DFT results

Formula & Space group & Case & Theory & Result & measured \\
\hline
trigonal O6 Sc1 Ta2 & P321, No. 150 & - & r2SCAN meta-GGA & atomic volume 12 Å³/atom & - \\
orthorhombic Pt3 Si1 & Pnma, No. 62 & - & r2SCAN meta-GGA & mass per unit volume 17.17 g/cm3; energy relative to competing phases 72 meV per atom; cohesive energy 5.94 eV per atom; Fermi-level density of states 0.23 per eV per atom & density = 17.19 g/cm³ (β, CFe3 type) \\
rhombohedral S2 Sn1 Ti1 & R-3m, No. 166 & - & r2SCAN meta-GGA & compression modulus 64 GPa & - \\
MnPt7 & Fm-3m & - & r2SCAN meta-GGA & net spin moment 0.0 μB per atom & - \\
cubic Ag7 P1 S6 & P2_13, No. 198 & - & r2SCAN meta-GGA & calculated E_g (direct) 1.34 eV & - \\
cubic lithium antimonide & Fm-3m, No. 225 & - & r²SCAN+rVV10 & atomic volume 17 Å³/atom & volume = 17.64 Å³/atom (diffraction) \\
FeCo6Al5 & P-3m1 & - & r2SCAN meta-GGA & atomic volume 11 Å³/atom & - \\
Heusler Co2FeSn (110) & - & slab: large & RPBE & E_ads of CH3 (RPBE) 0.73 eV & - \\
orthorhombic Ba1 Cu1 Dy1 Te3 & Cmcm, No. 63 & - & the study of doping limits (r²SCAN, against HSE06's band edges) & n-type pinning energy below the CBM 0.33 eV; E_F − E_V at the p-type doping limit -0.31 eV; minimum of the electron and hole doping limits -0.31 eV & - \\
monoclinic ordered AgIn0.5Ga0.5TeSe & C2, No. 5 & - & HSE06 with spin-orbit coupling where it matters, averaged at 300 K, over all directions & HSE06 mean hole effective mass m_h* 0.57 m0 & - \\
rhombohedral Hf6 Zn7 & R-3m, No. 166 & - & r2SCAN meta-GGA & shear modulus μ 69 GPa; Young's modulus 174 GPa & - \\
tetragonal Cu7 Hg1 In8 Te16 (114) & I-4, No. 82 & - & r2SCAN meta-GGA & γ_surf 0.3 J/m^2 & - \\
chalcopyrite-type CuPN2 & - & - & B3LYP & net spin moment 0.0 μB per atom & - \\
Mg2HgTe3 & Cc & interstitial Be & the study of a defect (r²SCAN+rVV10, against HSE06's band edges) & mid-gap defect formation energy in the most favourable chemical-potential limit 1.86 eV; formation energy of the interstitial with the Fermi level at midgap, referenced to the pure element 1.26 eV & - \\
Cd3BeSe4 & P-43m & - & HSE06 hybrid DFT & net spin moment 0.0 μB per atom & - \\
orthorhombic Cl1 Cu1 Hg1 Se1 & Pbam, No. 55 & - & r2SCAN meta-GGA & ΔE_f -0.5 eV per atom & - \\
Ruddlesden-Popper strontium orthotitanate & I4/mmm, No. 139 & - & HSE06 hybrid DFT & net spin moment 0.0 μB per atom & - \\
B2 PdCu (210) & - & - & r2SCAN meta-GGA & work function φ 4.8 eV & - \\
trigonal Hf2 N4 Ti3 & P-3m1, No. 164 & - & r2SCAN meta-GGA & atomic volume 11 Å³/atom & - \\
monoclinic O5 Pd1 Se2 & C2/c, No. 15 & - & HSE06+D3 & net spin moment 0.0 μB per atom & - \\
Zr2V3Si4 & Pnma & (011) surface & r2SCAN meta-GGA & γ_surf 2.4 J/m^2 & - \\
tetragonal Nb5 Sb2 Zn1 & I4/mcm, No. 140 & - & r2SCAN meta-GGA & ΔE_f -0.3 eV per atom & - \\
tetragonal Cu4 O3 & I4_1/amd, No. 141 & - & DFT (PBEsol) & shear modulus μ 19 GPa; Young's modulus 54 GPa & - \\
rhombohedral Ga3 Ge1 Ni4 & R3, No. 146 & - & DFT (PBEsol) & phonon-limited electrical resistivity at 300 K in the lowest-resistivity direction 11.83 μΩ-cm; resistivity anisotropy ρ_max/ρ_min 1.13; electron-phonon resistivity at 77 K in the Ziman approximation 1.93 μΩ-cm; relative temperature coefficient of the electron-phonon resistivity, d(ln ρ)/dT, at 300 K 0.364 % per K; τ_Drude(300 K) 22.6 fs; PBEsol plasma energy 4.11 eV & - \\